First-principles data

Task: estimate the HSE result for Pt$_{5}$Ag$_{3}$ (Cmmm).
Answer: volume 15.9 Å³ per atom

Task: estimate the GGA-PBEsol result for CdHgZn$_{2}$S$_{4}$ (R3m) (remark: without LO-TO splitting).
Answer: highest zone-center phonon frequency 331 cm⁻¹

Q: What does MS-PBEl give for V2PdGa (P4/mmm)?
A: The formation energy is -0.36 eV per atom.

Task: estimate the DFT-LDA result for Hf$_{2}$Pt$_{2}$ZnHg (C2/m).
Answer: formation energy -0.85 eV per atom

Q: What does Tersoff (force field) give for Si$_{7}$C (Amm2) (-2% biaxial strain in the (010) plane)?
A: The volume is 16.7 Å³ per atom.

Task: estimate the HSE result for PbSe$_{2}$ (lead diselenide) (Pa$\bar{3}$) (+2.4% biaxial strain in the (111) plane).
Answer: lattice constant a 7.272 Å, density 6.323 g/cm³, mean distance to the nearest neighbour 2.605 Å, shortest distance from Se to its first shell of neighbours 2.358 Å, longest distance from Se to its first shell of neighbours 2.363 Å and strain normal to the (111) plane -3.522 %

Task: estimate the HSE result for ilmenite-type manganese metastannate (remark: not the ground state).
Answer: largest spin moment on one atom 4.409 μB

Task: estimate the PET-OMAD-S (machine-learned potential) result for CdSn$_{4}$S$_{2}$Se$_{3}$ (R3m).
Answer: volume 32.0 Å³ per atom

Q: What does rVV10 give for HfSn$_{2}$S$_{5}$Se (P3m1)?
A: The bulk modulus is 37 GPa.

Task: estimate the r²SCAN result for Ti$_{2}$Pd$_{2}$LiAg (Amm2).
Answer: density 7.542 g/cm³, mean distance to the nearest neighbour 2.651 Å, lattice constant a 4.648 Å, lattice constant b 4.674 Å, lattice constant c 8.581 Å and mean distance from the Ti site to its 10 nearest neighbours 2.757 Å

Task: estimate the PBEsol+DMFT result for YNiHgGe2 (I-4m2).
Answer: largest lasting moment of a d shell in the paramagnet 0.045 μB, largest instantaneous moment of a d shell 0.945 μB and mass enhancement of the quasiparticles 1.152

Q: What does HSE give for LiAgAl$_{2}$S$_{4}$ (I$\bar{4}$)?
A: The calculated smallest direct gap is 4.131 eV.

Q: What does HSE give for HfTaRh$_{2}$ (P$\bar{1}$)?
A: The formation energy is -0.82 eV per atom.

Task: estimate the HSE result for Y4AlGa3O12 (P-1).
Answer: density 6.056 g/cm³, mean distance to the nearest neighbour 2.003 Å, lattice constant a 5.228 Å, lattice constant b 5.484 Å, lattice constant c 7.497 Å and mean distance from Ga to its 6 nearest neighbours 1.984 Å

Task: estimate the HSE result for RbPBr$_{6}$ (C2/m) (on the lattice of RbPCl6) (remark: doubtful).
Answer: calculated band gap 1.17 eV

Task: estimate the HSE result for Cu$_{2}$S (cuprous sulfide) (P4$_{3}$2$_{1}$2).
Answer: calculated band gap 1.50 eV
Experiment gives Cu2S (phase not stated) a band gap of 1.2 eV.

Q: What does r2SCAN+D3(BJ) give for PtSSe (P3m1) (at 2 GPa)?
A: The lowest optical phonon at the zone centre (negative if imaginary) is 31.72 cm⁻¹.

Task: estimate the GFN1-xTB (tight binding) result for BN (boron nitride) (Fmm2).
Answer: volume 9.3 Å³ per atom
In the lab, BN (F-43m) shows a volume of 5.91 Å³/atom (diffraction).

Task: estimate the r²SCAN result for RhB (rhodium monoboride) (P$\bar{6}$m2).
Answer: volume 10.4 Å³ per atom

Q: What does MACE-MPA-0 (machine-learned potential) give for Pt4Ni (I4/m)?
A: The volume is 14.9 Å³ per atom.

Q: What does rVV10 give for ScSb$_{3}$SeTe$_{5}$ (Pm)?
A: The formation energy is -0.42 eV per atom.

Task: estimate the r2SCAN+D3(BJ)-ATM result for Zn$_{6}$TiO$_{8}$ (Fm$\bar{3}$m) (+1.5% uniaxial strain along [111]).
Answer: mean electronic relative permittivity 4.715, long-wavelength refractive index (mean over directions) 2.171 and birefringence (extraordinary less ordinary index) 0.015

Q: What does HSE give for Ba$_{2}$IrO$_{4}$ (I4/mmm) (-1% biaxial strain in the (110) plane) (remark: without LO-TO splitting)?
A: The highest zone-center phonon frequency is 594 cm⁻¹.

Q: What does HSE give for FeIn (Pm-3m)?
A: The volume is 18.0 Å³ per atom.

Task: estimate the HISS result for Li2InAlS2Se2 (P1).
Answer: lowest optical phonon at the zone centre (negative if imaginary) 87.70 cm⁻¹

Q: What does r²SCAN give for Mo$_{2}$N (dimolybdenum nitride) (Pmmn)?
A: The lattice constant a is 2.880 Å, the lattice constant b is 4.187 Å, the lattice constant c is 5.948 Å, the density is 9.535 g/cm³, the mean distance to the nearest neighbour is 2.115 Å and the mean distance from Mo to its 2 nearest neighbours is 2.117 Å.
When Mo2N (phase not stated) is measured, the density is 9.46 g/cm³.

Task: estimate the r²SCAN result for NbRuPtPd (Pmmm).
Answer: density of states within about 0.2 eV of the Fermi level 0.676 states/eV per atom and mean Fermi velocity 3.585 10⁵ m/s

Q: What does r2SCAN+SOC give for Sr2Zn3CdGe2Si2 (C2)?
A: The density of states within about 0.4 eV of the Fermi level is 0.188 states/eV per atom.

Q: What does r²SCAN give for CeSnO$_{4}$ (P4/mmm) (-4.5% biaxial strain in the (001) plane, other dimensions held)?
A: The lowest optical phonon at the zone centre (negative if imaginary) is -263.0 cm⁻¹.

Q: What does GGA-PBEsol give for Sn$_{2}$ZnSSe$_{2}$ (P3m1)?
A: The formation energy is -0.38 eV per atom.

Q: What does HSE give for Ga2Al4N5P (P3m1) (+2.25% biaxial strain in the (11-20) plane, other dimensions held)?
A: The density of states within about 0.4 eV of the Fermi level is 0.033 states/eV per atom, the energy relative to the unstrained cell is 14.92 meV/atom and the mean in-plane stress, positive in tension is 8.556 GPa.

Task: estimate the r2SCAN+rVV10 result for VSSe (P3m1) (on the lattice of HfSSe).
Answer: net magnetic moment 0.37 μB per atom